r²SCAN+rVV10 predicts that monoclinic Br4 H4 I1 In4 N1 [Cm, monoclinic] has a formation energy of -0.61 eV atom⁻¹. r²SCAN+rVV10 predicts that orthorhombic As1 Nd1 Se1 [Pnma, orthorhombic] has a formation energy of -1.70 eV atom⁻¹. DFT-r2SCAN predicts that chalcopyrite copper iron disulfide has a formation energy of -0.54 eV atom⁻¹. In the lab, it shows a formation enthalpy of -45.5 kcal/mol (298 K). DFT-r2SCAN predicts that CaYIr4 [F-43m] has a formation energy of -0.72 eV atom⁻¹. r²SCANh predicts that SnGeSe2 [P213] has a formation energy of -0.30 eV atom⁻¹. DFT-r2SCAN gives Ba2Mg4BiSb3 [P-3m1] a formation energy of -0.93 eV atom⁻¹. r²SCAN+U gives Ni17O24 [P2/m] a formation energy of -0.99 eV atom⁻¹. DFT-r2SCAN gives YRhSn [P-62m] a formation energy of -0.95 eV atom⁻¹. DFT-r2SCAN gives triclinic B5 Th1 Y1 [P-1, triclinic] (spin-restricted) a formation energy of -0.60 eV atom⁻¹. r²SCAN+U predicts that cubic Ge1 O4 W1 [P2<sub>1</sub>3, cubic] has a formation energy of -1.83 eV atom⁻¹. DFT-r2SCAN gives rhombohedral Pa3 Rh3 Sb4 [R3m, rhombohedral] a formation energy of -0.67 eV atom⁻¹. DFT-r2SCAN gives orthorhombic Ga10 Li1 Mg1 O16 [C222<sub>1</sub>, orthorhombic] a formation energy of -2.13 eV atom⁻¹. r²SCAN+U predicts that B-ditantalum pentoxide [C2/c, monoclinic] (spin-restricted) has a formation energy of -3.20 eV atom⁻¹. As measured, Ta2O5 (phase not stated) has a formation enthalpy of -2060 kJ/mol. r²SCAN+rVV10 gives orthorhombic Br1 Dy1 S1 [Pmmn, orthorhombic] a formation energy of -2.31 eV atom⁻¹. DFT-r2SCAN gives cubic nickel diselenide a formation energy of -0.33 eV atom⁻¹. Experimentally, NiSe2 (Pa-3) has a formation enthalpy of -109 kJ/mol (give or take 0.044, at 298 K). DFT-r2SCAN gives ScRh2In [P63/mmc] a formation energy of -0.63 eV atom⁻¹. r²SCAN+U predicts that Li3CrO4 [P2/c] has a formation energy of -2.10 eV atom⁻¹. DFT-r2SCAN predicts that trigonal Cl2 N6 Zr7 [P-3m1, trigonal] has a formation energy of -1.92 eV atom⁻¹. DFT-r2SCAN predicts that tetragonal N3 Nb1 Sc2 [I4/mmm, tetragonal] has a formation energy of -1.87 eV atom⁻¹. DFT-r2SCAN gives YReC2 [P63/mmc] a formation energy of -0.19 eV atom⁻¹. r²SCAN+D4 gives orthorhombic Po2 Te3 Zr1 [Cmcm, orthorhombic] a formation energy of -0.54 eV atom⁻¹. DFT-HSE06 predicts that rhombohedral C6 Li2 Pd1 [R-3m, rhombohedral] has a formation energy of 0.79 eV atom⁻¹. DFT-r2SCAN gives orthorhombic La3 O7 Ta1 [Pnma, orthorhombic] a formation energy of -3.65 eV atom⁻¹. DFT-r2SCAN gives cubic Co8 Fe4 Ga1 Mn3 [Pm-3m, cubic] a formation energy of -0.22 eV atom⁻¹. DFT-HSE06 gives tetragonal Al1 Ga1 O6 Te1 [P-42<sub>1</sub>m, tetragonal] a formation energy of -1.87 eV atom⁻¹. r²SCAN+D4 gives orthorhombic Ga1 Nb1 Si1 [Cmcm, orthorhombic] a formation energy of -0.51 eV atom⁻¹. DFT-r2SCAN gives trigonal F1 K1 O2 Ta1 [P3<sub>1</sub>21, trigonal] a formation energy of -2.83 eV atom⁻¹. DFT-r2SCAN predicts that trigonal Al4 La1 Li1 Si4 [P-3m1, trigonal] has a formation energy of -0.26 eV atom⁻¹. r²SCAN+U gives Rb2Ni3SbO8 [P-1] a formation energy of -1.38 eV atom⁻¹. r²SCAN+D4 predicts that orthorhombic Te5 Th1 [Cmcm, orthorhombic] has a formation energy of -0.70 eV atom⁻¹. r²SCAN+rVV10 predicts that Na7SBr2 [P4/mmm] has a formation energy of -0.93 eV atom⁻¹. DFT-PBEsol predicts that cubic Ag6 B1 Ca2 [Fm-3m, cubic] has a formation energy of 0.01 eV atom⁻¹.